Simulation summary

formula & space group & case & method & net moment [μB per atom] & experiment \\
\hline
CrFeNiCu & P4mm, #99 & - & LDA & 0.60 & - \\
Sr$_{2}$TiVO$_{6}$ & P4/mmm, #123 & - & PBEsol+U & 0.10 & - \\
Mn2Co2N & P4/mmm & - & r2SCAN & 1.91 & - \\
K$_{2}$VF$_{5}$ & C2/m, #12 & - & r2SCAN & 0.00 & - \\
Hf$_{6}$Co$_{16}$Si$_{7}$ & Fm$\bar{3}$m, #225 & - & PBE & 0.00 & - \\
Fe & Fm-3m & +4.5% biaxial strain in the (110) plane & PBEsol & 1.11 & unstrained Fe (Im-3m): saturation moment per atom 2.22 μB (ground state) \\
CoFePtNi & Pmmm & - & LDA & 1.29 & Fe0.25Co0.25Ni0.25Pt0.25 (alloy, Fm-3m): saturation moment per atom 1.456 μB (50 K, isothermal magnetization curve) \\
pauflerite (VSO$_{5}$) & - & - & PBE+U & 0.00 & - \\
CoAl3 & R-3m & - & r2SCAN & 0.21 & - \\
CoAg & Cmmm, #65 & - & LAK & 0.95 & - \\
Ca$_{3}$Cr$_{2}$O$_{6}$ & I4/mmm, #139 & - & r2SCAN & 0.00 & - \\
NiFe & R$\bar{3}$m, #166 & under uniaxial strain of +0.5% in the [0001] direction & PBE & 1.61 & unstrained NiFe (alloy, Fm-3m): saturation moment per atom 1.64 μB (magnetic induction) \\